DFT results

Compound & Space group & System & experiment & Method & Electron affinity χ [eV] \\
\hline
LuTiO3Cl(100) & No. 12 & 14.3 Å thin film & - & GGA-PBE & 5.1 \\
Sr2HfZrO6(001) & No. 14 & 5.9 Å thin film & - & GGA-PBEsol & 1.8 \\
ZnSiSb2(11-20) & No. 156 & 8.6 Å thin film & - & GGA-PBE & 4.4 \\
Sc2AlN3(10-10) & No. 164 & 10.7 Å thin film & - & vdW-DF & 2.8 \\
Ge5Si(100) & No. 119 & 6.1 Å slab, dangling bonds saturated with H & - & GGA-PBE & 3.4 \\
ScGaO3 & C2/m & (100) surface, 18.8 Å film & - & GGA-PBEsol & 3.0 \\
alpha-SnS & - & two-dimensional structure, 2L & SnS (Pnma): electron affinity 3.65 eV (single crystal, 300 K, XPS and IPES) & rVV10 & 3.5 \\
LiAgTe(110) & No. 216 & 6.9 Å thin film & - & GGA-PBEsol & 3.6 \\
Sb2Te3 & R-3m & sheet, 3 layers & - & r2SCAN+rVV10 & 4.3 \\
SiS2 & - & (110) thin film, thickness ≈ 10 Å & - & r²SCAN & 4.3 \\
ordered Al0.5Ga0.5As(010) & No. 8 & 9.9 Å thin film & - & DFT-LDA & 4.2 \\
wurtzite MgTe(10-10) & - & 4.0 Å thin film & - & GGA-PBEsol & 3.0 \\
CrO2 & - & (001) thin film, thickness ≈ 7 Å & - & GGA-PBE & 6.2 \\
demicheleite-(I) (BiSI) & - & (010) face, 6.3 Å thin film & BiSI (Pnma): electron affinity 4.3 eV (film, nanostructure, UPS ionisation energy minus optical gap) & PBE0@PBE & 3.5 \\
zinc blende ZnS(110) & No. 216 & 7.6 Å thin film & electron affinity 3.8 eV ((110) face, photoemission ionisation energy minus band gap) & GGA-PBEsol & 3.6 \\
tetragonal ZrO2(100) & - & 10.7 Å thin film & ZrO2 (phase not stated): electron affinity 2.4 eV & DFT-LDA & 2.6 \\